First-principles data

quartz (silica) [No. 152], biaxial ε_∥ = -2%, (0001) plane by HSE06@PBE → calculated smallest direct gap 7.912 eV; vs lab value: unstrained SiO2 (P42/mnm): optical gap 8.75 eV (single crystal, 290 K, optical absorption threshold)
ordered MoS₁.₅Te₀.₅ [No. 156] by HSE06@PBE → calculated smallest direct gap 1.490 eV
SnBrI [No. 156], in the PbBrI lattice by HSE06@PBE → calculated smallest direct gap 2.631 eV
ordered Si₀.₅Ge₀.₅ [No. 11], biaxial ε_∥ = -1%, (001) plane by HSE (remark: doubtful: the step to a band edge, which was taken from another method's bands, may not hold here) → calculated smallest direct gap 1.034 eV
As4P3I3, sheet, +1% biaxial strain in its plane by r²SCAN → calculated smallest direct gap 0.355 eV
wurtzite MgTe [P63mc], +1% biaxial strain in the (11-20) plane by WC → calculated smallest direct gap 2.282 eV; vs lab value: unstrained MgTe (β, wurtzite, P63mc): band gap 3.49 eV (direct)
ordered GaTe₀.₂₅Se₀.₇₅ [No. 156], shear strain of +0.75% between the [11̄00] and [0001] directions by PBE+D3(BJ) → calculated smallest direct gap 0.449 eV
AlB₂N₃ [No. 38], at p = 2 GPa by HSE06@PBE → calculated smallest direct gap 4.663 eV